DFT results

compound  space group  system  theory  result  experiment
ordered GeS0.25Se0.75  Pm  under uniaxial strain of -0.5% in the [001] direction  GLLB-SC  calculated band gap E_g 1.48 eV  GeS0.25Se0.75 (alloy, Pnma): band gap 1.27 eV (nanostructure, diffuse reflectance)
Pd2Si  P63/mmc  under 4.5 GPa  PET-OMat-S (machine-learned potential)  volume 14.1 Å³/atom  Pd2Si (P-62m) at ambient pressure: volume 13.94 Å³/atom (diffraction)
VCuO2  P63/mmc  under 3 GPa  DFT-PBEsol  average DOS within approximately ±0.2 eV of the Fermi level 0.656 states/eV per atom; degree of spin polarisation around E_F 83.35 %; maximum local spin moment 1.407 μB  -
D022 MoAl3  -  under uniaxial strain of -0.8% in the [110] direction  DFT-PBEsol  volume 14.7 Å³/atom  unstrained MoAl3 (Cm): volume 15.11 Å³/atom (diffraction)